First-principles data

Within DFT-r2SCAN, Si₄C₃Ge [Pmm2] is found to have a unit-cell edge length a of 3.123 Å, a length of lattice vector b of 6.749 Å, a lattice parameter c of 4.673 Å, a density of 3.726 g/cc, a mean distance to the closest neighbouring atom of 1.959 Å and a shortest bond length from Ge to its first coordination sphere of 2.299 Å.
Within DFT-HSE06, CrGaNbVO₈ [Cm] is found to have a calculated band gap Eg of 4.08 eV.
Within GW (G0W0 from r2SCAN), ordered Sn₀.₂₅Si₀.₇₅ [P4̄m2] (+3% uniaxial strain parallel to [100]) is found to have a calculated band gap Eg of 0.70 eV.
Cd₂Zn₂S₃Se [Pm] (lattice fixed to that of Mg₂Zn₂S₃Se) was studied in r2SCAN+D4, where its calculated lowest direct band-gap energy E_dir equals 1.992 eV.
Within DFT-r2SCAN, Rb₃YBr₆ [R3̄] is found to have a unit-cell edge length a of 8.546 Å, a lattice parameter c of 19.57 Å, a density of 3.319 g/cc and a mean distance to the closest neighbouring atom of 2.990 Å.
Within DFT-r2SCAN, LiScCuAl [F4̄3m] is found to have an electronic density of states near the Fermi level (within about 0.2 eV) of 0.107 states/eV per atom.
Within DFT-r2SCAN, CdZnGeS₄ [I4̄] is found to have an electron effective mass m* of 0.23 m_e.
3R-copper indium oxide (+1.5% uniaxial strain parallel to [112̄0]) was studied in TASK, where its calculated lowest direct band-gap energy E_dir equals 1.567 eV.
Within rVV10, TaWMo₂S₈ [P3m1] (remark: without LO-TO splitting) is found to have a maximum zone-center phonon frequency (no LO-TO splitting) of 435 cm^-1.
Within DFT-PBEsol, NaLiAg2HfS4 [P-42m] (+1% biaxial strain in the (001) plane) is found to have a calculated lowest direct band-gap energy E_dir of 2.402 eV.
Zn2InNO2 [Cmc21] was studied in r2SCAN+rVV10, where its calculated band gap Eg equals 0.66 eV.
Within DFT-PBEsol, RbBC [P63/mmc] is found to have an electronic density of states near the Fermi level (within about 0.2 eV) of 0.075 states/eV per atom, a modulus of rigidity (Hill average) of 97.26 GPa, a Young's modulus (Voigt–Reuss–Hill average) of 230.6 GPa, an elastic modulus C11 of 380.2 GPa, an elastic modulus C12 of 74.04 GPa and an elastic modulus C13 of -2.18 GPa.
Within DFT-PBEsol, ScZr₃C [Pm3̄m] is found to have a formation energy per atom of -0.30 eV per atom.
Zn₃PdCu₄ [Im3̄m] was studied in DFT-PBEsol, where its electronic density of states near the Fermi level (within about 0.4 eV) equals 0.293 states/eV per atom and its Γ-point frequency of the computational cell's topmost phonon branch equals 258.7 cm^-1.
Within HSE12, Ba2HFCl2 [P-4m2] is found to have an elastic modulus C33 of 55.38 GPa, an elastic modulus C44 of 19.82 GPa, a Poisson's ratio (Voigt–Reuss–Hill average) of 0.289, a longitudinal sound speed in the polycrystalline material of 3.904 km/s, a vt (polycrystal) of 2.125 km/s and a Debye characteristic temperature from elastic data of 247.1 K.
ScMoSnN [P-3m1] was studied in DFT-HSE06 (remark: without LO-TO splitting), where its maximum zone-center phonon frequency (no LO-TO splitting) equals 485 cm^-1.
Within DFT-r2SCAN, LaRhPdAu [Pmmm] is found to have an electron-phonon coupling strength λ of 0.210 and an electronic mean free path at T = 300 K of 14.99 nm.
osbornite (titanium nitride) (+1% biaxial strain parallel to (111)) was studied in PET-MAD-S 1.6 (machine-learned potential) (remark: without LO-TO splitting), where its maximum zone-center phonon frequency (no LO-TO splitting) equals 523 cm^-1.
K₄CdP₂ [R3̄m] was studied in DFT-PBEsol, where its mean atomic volume equals 35.1 A^3/atom.
3R-tungsten disulfide (+2.4% uniaxial strain parallel to [11̄00]) was studied in rev-vdW-DF2, where its E_strained − E_unstrained equals 6.847 meV per atom and its applied uniaxial stress (σ > 0 for tension) equals 5.129 GPa.
Within DFT-PBEsol, Mg₃CuNi₂In₃ [P6̄2m] (remark: without LO-TO splitting) is found to have a maximum zone-center phonon frequency (no LO-TO splitting) of 286 cm^-1.
HfV₂C [Cmmm] was studied in DFT-HSE06, where its electronic density of states near the Fermi level (within about 0.2 eV) equals 0.478 states/eV per atom and its Fermi velocity averaged over the Fermi surface equals 4.346 10⁵ m/s.
InVO₄ (indium vanadate) [I4₁/a] was studied in DFT-HSE06, where its lowest zone-centre optic mode frequency (negative when imaginary) equals 112.9 cm^-1.
Within DFT-PBEsol, ordered Ge₀.₈₇₅Sn₀.₁₂₅ [Cm] is found to have a calculated band gap Eg of 0.00 eV. Experiment gives Ge0.875Sn0.125 (alloy, Fd-3m) a band gap of 0.44 eV (film, 295 K, micro-photoluminescence peak of the direct band-edge emission).
CaZnAsH [R-3m] (on the lattice of CaZnPH) was studied in PBEsol+D3(BJ), where its calculated band gap Eg equals 0.47 eV.
Within DFT-PBEsol, SnPtO₄ [Fdd2] (remark: doubtful) is found to have a mean electronic dielectric constant ε∞ of 7.726 and a zero-frequency electronic refractive index (directional average) of 2.780.
TaWSe₃Te [P3m1] was studied in DFT (LDA), where its mean atomic volume equals 21.4 A^3/atom.
Within DFT-r2SCAN, MnFe₂Pd₃ [P4/mmm] (remark: not the ground state) is found to have a B0 of 163 GPa.
Within DFT (LDA), Sr₃Fe₂PbO₉ [P3̄m1] (remark: doubtful: it includes the strain energy of another functional's geometry) is found to have a formation energy per atom of -2.20 eV per atom.
Within DFT-r2SCAN, ordered Ga₀.₇₅In₀.₂₅N [R3m] (remark: doubtful) is found to have a static εr of 11.2.
Cd₃HgZn₂Te₆ [P3m1] was studied in CAM-B3LYP, where its calculated band gap Eg equals 3.35 eV.
ScAl₅N₆ [P3m1] was studied in TM, where its hole effective mass (harmonic mean over directions) equals 1.392 m_e.